Compound; Space group; System; Theory; Remark; top zone-centre optical mode [cm⁻¹]; experimental value
cubic Ti₃Sn; Pm3̄m; uniaxially strained by +1% along [111]; vdW-DF3-opt1; without LO-TO splitting; 246; -
triclinic ordered LiIn₀.₅Al₀.₅Se₀.₅S₁.₅; P1; under biaxial strain of +1.6% in the (001) plane, other dimensions fixed; GGA-PBEsol; without LO-TO splitting; 418; -
cubic HfMnCuRh; F4̄3m; in the HfMnIrRh lattice; HSE; without LO-TO splitting; 201; -
MnFe2Si; Fm-3m; +1.5% uniaxial strain along [001], other dimensions held; r²SCAN; "doubtful; without LO-TO splitting"; 353; -
tetragonal TaPd; P4/nmm; +1.5% biaxial strain parallel to (001); HISS; without LO-TO splitting; 205; -
Cu2InAlSeS3; P1; -; PET-OMAD-S+D3(BJ) (machine-learned potential); without LO-TO splitting; 433; -
monoclinic NaAlSe₂; C2/c; -1.6% biaxial strain parallel to (001); r²SCAN; without LO-TO splitting; 422; -
HgZnSTe; I212121; -; PET-MAD-S 1.6+D3(BJ) (machine-learned potential); without LO-TO splitting; 296; -
B20 CoSi; -; +3% uniaxial deformation along [111], cell otherwise fixed; GFN1-xTB (tight binding); without LO-TO splitting; 387; unstrained CoSi (B20 cubic, P213): highest zone-centre phonon = 423.4 cm⁻¹ (single crystal, 40 K, inelastic neutron scattering)
orthorhombic In₃P₂As; Pmn2₁; -; r²SCAN; without LO-TO splitting; 334; -
rhombohedral Sb₃Se₂; R3̄m; -; HSE; without LO-TO splitting; 188; -
orthorhombic ordered Al₀.₅Ga₀.₅Sb₀.₂₅As₀.₇₅; Pmm2; +1.5% biaxial strain parallel to (001); GGA-PBEsol; without LO-TO splitting; 358; -
trigonal Bi₄P₂S₃; P3̄m1; in the Bi₄As₂S₃ lattice; DFT-LDA; without LO-TO splitting; 260; -
tetragonal ordered CuAl₀.₅Ga₀.₅Te₂; I4̄; -; r²SCAN; without LO-TO splitting; 303; -
BaMoPO6; P312; -; HSE; "not the ground state; without LO-TO splitting"; 814; -
trigonal Sn₆SiC; P3m1; +0.75% biaxial strain parallel to (0001); GFN1-xTB (tight binding); without LO-TO splitting; 535; -
cubic Ba₂LuPO₆; Fm3̄m; -; HISS+SOC; without LO-TO splitting; 812; -
Heusler YCu₂In; -; -; HSE; without LO-TO splitting; 188; -
orthorhombic MgHfAg₄; Cmmm; -; HSE03; without LO-TO splitting; 225; -
tetragonal WRuCo₂; P4/mmm; -; PET-OMat-S (machine-learned potential); without LO-TO splitting; 230; -
D022 TaPd3; I4/mmm; +1.2% uniaxial strain along [100]; GGA-PBEsol; without LO-TO splitting; 215; -
Sr2Ni2Si5Ge; Amm2; -; GGA-PBEsol; without LO-TO splitting; 358; -
theta-Al₂O₃; -; under biaxial strain of +2% in the (001) plane, other dimensions fixed; GGA-PBEsol; without LO-TO splitting; 791; unstrained Al2O3 (corundum, R-3c): highest zone-centre phonon = 751 cm⁻¹ (ceramic, Raman backscattering)
tetragonal OsO₄; I4̄2m; -; PET-OMat-S+D3(BJ) (machine-learned potential); without LO-TO splitting; 997; -
hexagonal Sn₂PbSi; P6̄m2; uniaxially strained by -1% along [0001]; GGA-PBEsol; without LO-TO splitting; 406; -
trigonal ordered Hg₀.₅Zn₀.₅Te; P3m1; -; HSE; without LO-TO splitting; 181; -
CsK4H5; C2/m; -1.5% biaxial strain in the (001) plane; GGA-PBEsol; without LO-TO splitting; 759; -
trigonal NbWSi₂C₄; P3m1; -; PET-OMAD-S (machine-learned potential); without LO-TO splitting; 776; -
Ni2Ga2Sn; P-3m1; -4.5% biaxial strain in the (0001) plane, other dimensions held; GGA-PBEsol; without LO-TO splitting; 288; -
orthorhombic CaAu₂; Imma; -; HSE; without LO-TO splitting; 199; -
cubic W₃Rh; Pm3̄n; -; SevenNet-0 (machine-learned potential); without LO-TO splitting; 226; -
rhombohedral LaAuO₂; R3̄m; -; optPBE-vdW; without LO-TO splitting; 604; -